DFT results

r²SCAN predicts that diiron phosphide in R-3m has a bulk modulus K of 106 GPa. Experimentally, Fe2P (P-62m) has a bulk modulus of 165 GPa (powder). HSE06 gives AgCuZnSiTe4 in I-4 a calculated Eg^dir of 1.01 eV, a calculated band gap with SOC of 0.78 eV, a crystallographic density Dx of 5.65 g/cm³ and an energy relative to competing phases of 26 meV atom⁻¹. r²SCAN gives ZnSnF6 in R-3 a mean atomic volume of 13.3 Å3/atom. When it is measured, the volume is 13.55 Å³/atom (diffraction). r²SCAN, against HSE06's band edges predicts that a Cl interstitial in pyrochlore scandium pyrogermanate has an EC − ED of 3.13 eV, an acceptor level above the VBM of 2.47 eV and a distance of the deepest charge transition level from the closer band edge of 2.47 eV.